DFT results

Calculations on a sheet of PbTe with HSE06 yield an electron affinity χ of 3.12 eV.

Experiment gives CaS (Fm-3m) a volume of 23.03 Å³/atom (diffraction). With PBEsol, we obtain for rocksalt calcium sulphide [Fm-3m, #225] a cell volume per atom of 22.4 Å³ per atom.

Experiment gives AlSb (F-43m) at ambient pressure a volume of 28.86 Å³/atom (diffraction). With revTPSS, we obtain for aluminum antimonide (AlSb) [R-3m, #166] (pressure: 2 GPa) a cell volume per atom of 21.4 Å³ per atom.

With PBEsol, we obtain for TaNb5As2P4 [Imm2] a calculated Eg of 0.00 eV.

With PBEsol, we obtain for Ta2W2CN [P2/m, #10] (uniaxial strain ∥ [100]: +1.5%) a cell volume per atom of 12.8 Å³ per atom.

Calculations on the Ru-Co-Ni-Al compound RuCoNiAl6 [P3m1, #156] with SevenNet-l3i5 (machine-learned potential) yield a lowest zone-center optical phonon frequency (negative if imaginary) of 52.37 cm^-1.

Calculations on the lead zirconium titanium oxide Pb3Zr2TiO9 [Pm, #6] with PBE yield a directional harmonic mean hole mass ⟨1/mh*⟩⁻¹ of 0.543 mₑ.

Calculations on PbAl2ZrO6 [I-42m] with LDA yield a calculated lowest direct bandgap of 2.809 eV.